Computed values

Calculations on Sn substituting for In in a sheet of InSe (1 in 24) with DFT (r2SCAN) (remark: doubtful) yield a net spin magnetic moment per cell of 0.500 Bohr magnetons and a maximum atom-resolved spin moment of 0.065 Bohr magnetons.

With DFT (PBE), we obtain for a vanadium atom occupying a Ti lattice site (4-fold site) in TiZrO4 (space group Cm) (V doping level: 25%) a calculated widest band gap in the vicinity of the Fermi level of 1.831 eV and a calculated occupied-unoccupied gap of 0.721 eV. In the lab, undoped TiZrO4 (alloy, Pbcn) shows a band gap of 3.65 eV (diffuse reflectance at room temperature).